First-principles data

With r2SCAN+rVV10, we obtain for Cu at infinite dilution in Mg2PtAg (Fm-3m) a heat of solution of Cu of 0.13 eV, a heat of solution of Cu at saturation of 0.15 eV and a change of volume by one atom of Cu of -4.7 Å³.
With r2SCAN+rVV10, we obtain for Na2B14P2O5N14H2 (P-1) a density of 2.22 g/cm³ and a cohesive energy of 6.23 eV/atom.
With r2SCAN meta-GGA, we obtain for RuC (F-43m) a strongest Raman line above 50 cm⁻¹ of 583 cm⁻¹, a scattering efficiency of the strongest Raman line above 50 cm⁻¹ of 1559.9 10⁻⁹ per cm and steradian, a scattering efficiency of all the Raman lines above 50 cm⁻¹, longitudinal ones aside of 1559.9 10⁻⁹ per cm and steradian, a share of the strongest Raman line in the spectrum's area of 100 % and a highest vibration at Γ, without the longitudinal shift of 583 cm⁻¹.
Calculations on Ba3P (P-31m) with r2SCAN+rVV10 yield a largest atomic moment of 0.02 μB, a magnetisation of 0.00 T and a size of the spin polarisation at Fermi level of 0.00 %.
Calculations on MgTi2WN4 (P63/mmc) with r2SCAN meta-GGA yield a volume of 9.8 Å³/atom.
With HSE06 hybrid DFT, we obtain for molybdenum diselenide (P-6m2) a computed least direct gap of 1.84 eV and a computed band gap with spin-orbit coupling of 1.37 eV. Measurements on MoSe2 (P-6m2) find an optical gap of 1.55 eV (film, 1 layer, photoluminescence peak). Measurements on MoSe2 (P63/mmc) find a smallest direct gap of 1.42 eV (bulk).
Calculations on NaNi4O5 (R-3m) (double counting: following, bands: r2scan, kelvin: 600) with r2SCAN+DMFT at 600 K, paramagnetic, with an assumed rate for phonons yield a resistivity at 600 K by DMFT of 452 μΩ cm.
With r2SCAN meta-GGA, we obtain for ScZrN2 (I41/amd) a shear modulus of 179 GPa and a Young's modulus of 429 GPa.